Calculated properties

* O1-NiO2 (space group P-3m1), +4.5% shear strain between [11-20] and [0001]: rVV10 (remark: doubtful: it relaxed to a cell whose proportions differ from the given one's by over 8%; without LO-TO splitting) highest zone-center phonon frequency 617 cm⁻¹
* HfPtS4 (space group P-3m1), -1% biaxial strain in the (0001) plane: optB88-vdW (remark: without LO-TO splitting) highest zone-center phonon frequency 337 cm⁻¹
* YV2Ge2 (space group I4/mmm): HSE12s (remark: without LO-TO splitting) highest zone-center phonon frequency 312 cm⁻¹
* scheelite-type zirconium germanate, under biaxial strain of +1.6% in the (100) plane: r2SCAN meta-GGA (remark: without LO-TO splitting) highest zone-center phonon frequency 781 cm⁻¹ [measured: unstrained ZrGeO4 (I41/a): highest zone-centre phonon 802 cm⁻¹ (powder, Raman spectroscopy)]
* AlLu (space group Pm-3m, cubic): optB86b-vdW (remark: without LO-TO splitting) highest zone-center phonon frequency 234 cm⁻¹
* ordered Hg0.4Zn0.6Se0.8Te0.2 (space group R3m, rhombohedral), under biaxial strain of -0.5% in the (0001) plane: r2SCAN meta-GGA (remark: without LO-TO splitting) highest zone-center phonon frequency 230 cm⁻¹
* ordered Sc2Hf0.5Ti0.5Ir3 (space group C2/m, monoclinic): PET-OMat-S (machine-learned potential) (remark: without LO-TO splitting) highest zone-center phonon frequency 279 cm⁻¹
* ordered Cs0.5Rb0.5KS (space group P4mm, tetragonal): PET-MAD-S 1.6 (machine-learned potential) (remark: without LO-TO splitting) highest zone-center phonon frequency 190 cm⁻¹